| compound | symmetry | case | theory | remark | EA [eV] | observed |
|---|---|---|---|---|---|---|
| SiGe | #160 | (11-20) surface plane, 9.9-Å-thick slab passivated with hydrogen | DFT (PBE) | - | 3.56 | - |
| β-Si3N4 | P63/m | (0001) surface, 7.3 Å film | PBE+D3(BJ) | - | 3.81 | Si3N4 (amorphous): electron affinity 2 eV |
| GaSe | - | neutral Se-site vacancy in a sheet, 36-atom supercell | PBE+D3(BJ) | - | 4.76 | - |
| AgInTe<sub>2</sub> | #113 | (100) surface plane, 11.0 Å slab | DFT (PBE) | - | 4.66 | - |
| Mg4ZnS5 | C2/m | (100) surface, 21.2 Å film | vdW-DF-cx | - | 3.54 | - |
| BiSbSeTe2 | R3m | sheet, 3 layers | HSE06@PBE | doubtful | 4.53 | - |
| SnSiO<sub>4</sub> | #7 | (010) surface plane, 10.7 Å slab | HSE06@PBE | - | 4.80 | - |
| beta-InSe | #194 | sheet, N = 2 layers | r2SCAN+rVV10 | - | 4.52 | InSe (layered, R3m): electron affinity 4.45 eV (few layers) |